TaPtS4 in C2/m (at 1 GPa) was studied in DFT (LDA), where its computed energy gap equals 0.00 eV.
Cu3NbSe2S2 in Cmm2 was studied in hybrid DFT (HSE06), where its computed energy gap equals 2.39 eV.
orthorhombic ordered Ta0.25Nb0.75As0.5P0.5 in Pmm2 was studied in WC, where its computed energy gap equals 0.00 eV.
monoclinic ScYSi2O7 in C2 (ε_[100] = +2%, uniaxial) was studied in hybrid DFT (HSE06), where its computed energy gap equals 6.64 eV.
Within PBE0, CuFeC2O6 in R-3 is found to have a computed energy gap of 1.30 eV.
tetragonal Ti2ZrBa3O9 in P4mm was studied in DFT (r2SCAN), where its computed energy gap equals 2.22 eV.
orthorhombic Zr2PbSrO6 in Pmm2 (ε_[010] = -3.6%, uniaxial) was studied in DFT (r2SCAN), where its computed energy gap equals 4.00 eV.
monoclinic Ge2Si in C2/m was studied in GW (G0W0 from PBEsol), where its computed energy gap equals 0.87 eV.
Within HSE06@PBE, monoclinic ordered Sn0.25Ge0.25Si0.5O2 in P2/m (+2.4% (001) biaxial strain, out-of-plane dimension fixed) is found to have a computed energy gap of 3.36 eV.
Experiment gives Si3N4 (amorphous) a band gap of 5.0 eV (298 K). Within PBE+D3(BJ), beta-Si3N4 (P63/m starting geometry) is found to have a computed energy gap of 4.16 eV.
In the lab, InP (P63mc) shows a band gap of 1.42 eV (nanostructure, 300 K, photoluminescence). WZ InP (at p = 1 GPa) was studied in GW (G0W0 from PBE), where its computed energy gap equals 1.17 eV.
When unstrained GaP0.5As0.5 (alloy, F-43m) is measured, the band gap is 2.0 eV (300 K). Within HSE06@PBE, monoclinic ordered GaP0.5As0.5 in Cm (+4.5% (001) biaxial strain, out-of-plane dimension fixed) is found to have a computed energy gap of 0.53 eV.
Within DFT (LDA), orthorhombic Nb5TaP6 in Imm2 (under biaxial strain of -1.2% in the (010) plane) is found to have a computed energy gap of 0.00 eV.
A sheet of GeBi2STe3 (+1.5% uniaxial strain in its plane, at right angles to a shortest lattice vector) was studied in hybrid DFT (HSE06), where its computed energy gap equals 0.45 eV.
monoclinic Ge3SeTe2 in C2/m (at p = 1 GPa) was studied in HSE03, where its computed energy gap equals 0.36 eV.
In experiments on BeS (F-43m), the band gap is 5.5 eV. Within PBE0@PBE, zinc-blende BeS in F-43m is found to have a computed energy gap of 4.72 eV.
Within DFT-PBEsol, Ca3Al2N4 in C2/c (-1% uniaxial strain along [001]) is found to have a computed energy gap of 2.38 eV.
Within PBE+D3(BJ), trigonal Hg5ZnTe6 in P31m is found to have a computed energy gap of 0.00 eV.
In3Na5O4 in Pmm2 (-0.5% uniaxial strain along [010]) was studied in revPBE, where its computed energy gap equals 0.00 eV.
Within HSEsol, trigonal AlGaInP3 in P3m1 (in the InGaAlAs3 lattice) is found to have a computed energy gap of 1.38 eV.
Within HSE03, trigonal SbTe in P-3m1 (remark: doubtful: the step to a band edge, which was taken from another method's bands, may not hold here) is found to have a computed energy gap of 0.00 eV.
SiH4 in Cmcm was studied in DFT (LDA), where its computed energy gap equals 0.00 eV.
Within HSE06@PBE, monoclinic ordered Hf1.5Zr1.5N2O3 in Cm (+3% [010] uniaxial strain, lateral dimensions fixed) is found to have a computed energy gap of 4.31 eV.
rhombohedral Al2InP3 in R3 (in the InGa2P3 lattice) was studied in HSE06@PBE, where its computed energy gap equals 2.41 eV.